Calculated properties

LDA predicts that TiS2 [P-3m1] has a V/N of 17 Å³/atom. In the lab, TiS2 (P-3m1) shows a volume of 18.96 Å³/atom (diffraction).
PBEsol gives monoclinic VTiTa₂C₄ [C2/m] (+2% [010] uniaxial strain) a density of states within about 0.2 eV of the Fermi energy of 0.415 states/eV per atom, an energy difference ΔE with respect to the unstrained lattice of 6.209 meV atom⁻¹ and a uniaxial stress σ (positive in tension) of 9.813 GPa.
PBEsol gives Ni2PAs [C2/m] (at 4 GPa) a calculated energy band gap of 0.0 eV.
PBE gives cubic CsPbBr3 [Pm-3m] a V/N of 43 Å³/atom. Experimentally, CsPbBr3 (Pm-3m) has a volume of 40.45 Å³/atom (diffraction).
HSE06 predicts that CuAu-ordered Ga2AsSb [P-4m2] has a calculated energy band gap of 0.2 eV. As measured, GaAs0.5Sb0.5 (alloy, F-43m) has a band gap of 0.81 eV.
LDA gives rhombohedral HgZn₆Te₇ [R3m] a reciprocal of the direction-averaged inverse hole effective mass of 0.208 m₀.
PBE gives rock-salt PbTe [Fm-3m] (+2.4% uniaxial strain along [001], other dimensions held) an energy difference ΔE with respect to the unstrained lattice of 6.444 meV atom⁻¹ and a uniaxial stress σ (positive in tension) of 2.262 GPa.
PBE gives InGa4P5 [Imm2] a V/N of 22 Å³/atom.